Computed values

We ran r2SCAN on TiV2TaC4 in Pmm2 and found that its volume per atom is 9.8 A^3/atom. When NiAs-type AlAs is calculated with MACE-MPA-0 (machine-learned potential), the volume per atom is 18.6 A^3/atom. When AlAs (F-43m) is measured, the volume is 22.67 Å³/atom (diffraction). We ran PBEsol on LiZrRuAs in F-43m and found that its volume per atom is 14.6 A^3/atom. When Sc3Ti3W2Zn4 in I4/mmm, No. 139 is calculated with r2SCAN, the volume per atom is 17.2 A^3/atom. When CaO2 in Cmcm, No. 63 is calculated with LDA, the volume per atom is 13.2 A^3/atom. We ran vdW-DF2 on wurtzite SiC and found that its volume per atom is 11.2 A^3/atom. In experiments on it, the volume is 10.34 Å³/atom (diffraction). When NbRhCu4 in F-43m, No. 216 is calculated with LDA, the volume per atom is 12.2 A^3/atom. When K2SiH6 in Fm-3m, No. 225 is calculated with mBEEF, the volume per atom is 13.9 A^3/atom.